{"compound": "ordered In₀.₂₅Ga₀.₇₅Se", "space_group": "P3m1, no. 156", "method": "r2SCAN+rVV10", "hole mass (harmonic mean over directions) [m_e]": 0.285}
{"compound": "Ge3 Ni4 Pd4 Si5", "space_group": "Pm, no. 6", "method": "DFT-PBEsol", "energy of formation [eV/atom]": -0.52}
{"compound": "Ga1 Hg1 In1 Te4", "space_group": "I4̄, no. 82", "system": "(001) in-plane biaxial strain of +2.25%", "method": "DFT-r2SCAN", "hole mass (harmonic mean over directions) [m_e]": 0.223, "energy relative to the unstrained cell [meV/atom]": 3.047, "mean in-plane stress, positive in tension [GPa]": 0.603}
{"compound": "O6 Ru1 Sn1 Sr2", "space_group": "I4/m, no. 87", "system": "+1% equibiaxial strain in (100), other strain components zero", "method": "DFT-PBE", "remark": "not the ground state", "net moment [μB/atom]": 0.20}
{"compound": "rock-salt cesium chloride", "space_group": "Fm3̄m, no. 225", "measured": "CsCl (Pm-3m): band gap 8.3 eV", "method": "GW (G0W0@PBE)", "calculated band gap [eV]": 7.49}
{"compound": "Zr2TiO6", "space_group": "P-3m1", "method": "DFT-r2SCAN", "remark": "doubtful: it includes the strain energy of another functional's geometry", "energy of formation [eV/atom]": -3.51}
{"compound": "SiO₂ (silica)", "space_group": "C2, no. 5", "system": "(001) in-plane biaxial strain of +1%", "measured": "unstrained SiO2 (amorphous, fused quartz): density 2200 kg/m³ (298 K)", "method": "DFT-PBE", "lattice constant a [Å]": 7.740, "lattice constant b [Å]": 12.19, "lattice constant c [Å]": 4.943, "density [g/cm³]": 1.877, "mean distance to the nearest neighbour [Å]": 1.630, "shortest distance from O to its first shell of neighbours [Å]": 1.620}
{"compound": "Sb1 Sc1 Se1 Te2", "system": "sheet, under an in-plane biaxial strain of +2.4%", "method": "PET-OMAD-S (machine-learned potential)", "remark": "without LO-TO splitting", "top optical phonon [cm-1]": 237}
{"compound": "Ge2 Ir3 Mo3 Si1", "space_group": "P6̄, no. 174", "method": "PET-OMat-S (machine-learned potential)", "bulk modulus [GPa]": 232}
{"compound": "ordered Hf₀.₅Zr₀.₅N", "space_group": "P3m1, no. 156", "system": "under 12 GPa pressure", "method": "DFT-PBEsol", "lattice constant a [Å]": 3.099, "lattice constant c [Å]": 21.38, "density [g/cm³]": 11.12, "mean distance to the nearest neighbour [Å]": 2.227, "shortest distance from Hf to its first shell of neighbours [Å]": 2.215, "longest distance from Hf to its first shell of neighbours [Å]": 2.230}
{"compound": "ordered Sb₂Se₁.₅Te₁.₅", "system": "sheet, +0.75% uniaxial strain along the shortest lattice vector", "method": "HSE06@PBE", "calculated smallest direct gap [eV]": 1.247}
{"compound": "Fe1 Ni5 Sn2", "space_group": "Amm2, no. 38", "system": "under 15 GPa pressure", "method": "MACE-MPA-0 (machine-learned potential)", "volume [Å³/atom]": 12.2}
{"compound": "hcp osmium", "system": "(0001) in-plane biaxial strain of +1.5%", "measured": "unstrained Os (P63/mmc): volume 13.99 Å³/atom (diffraction)", "method": "DFT-PBEsol", "volume [Å³/atom]": 14.2}
{"compound": "TaO₂F (tantalum dioxyfluoride)", "space_group": "P4/mmm, no. 123", "measured": "TaO2F (Pm-3m): optical gap 4.1 eV (powder, diffuse reflectance)", "method": "DFT-r2SCAN", "calculated band gap [eV]": 1.61}
{"compound": "Sn2S3Se", "space_group": "Cm", "method": "PBE+D3(BJ)", "hole mass (harmonic mean over directions) [m_e]": 0.944}
{"compound": "Ni1 W1", "space_group": "R3̄m, no. 166", "method": "EAM (force field)", "remark": "without LO-TO splitting", "top optical phonon [cm-1]": 243}